TaAu₃Zn₂ intermetallic (#123) by HSEsol -> calculated bandgap 0.00 eV
zinc-blende MgSe (#216), (111) plane strained biaxially by +1.5% by DFT (r2SCAN) -> calculated bandgap 3.14 eV; vs measured: unstrained MgSe (zinc blende, F-43m): band gap = 4.05 eV (300 K)
BaO (barium oxide) (#194) by hybrid DFT (HSE06) -> calculated bandgap 3.48 eV; vs measured: BaO (Fm-3m): band gap = 3.9 eV
BeMgGe₂P₄ (#82) by SCAN0 -> calculated bandgap 2.75 eV
Ga2AlB3N2P4 (Cm), -0.75% biaxial strain in the (001) plane by DFT (PBEsol) (remark: doubtful: the gap is so narrow that the bands may be crossed or inverted) -> calculated bandgap 0.04 eV
Rb₂SiGeH₆ (#6) by DFT (PBEsol) -> calculated bandgap 2.09 eV
Sc₃AlN₄ (scandium aluminum nitride) (#221), 15 GPa by PBE0 -> calculated bandgap 2.00 eV
YBO₂Se (#36) by evGW0@r²SCAN -> calculated bandgap 4.48 eV; vs measured: band gap = 3.45 eV (optical)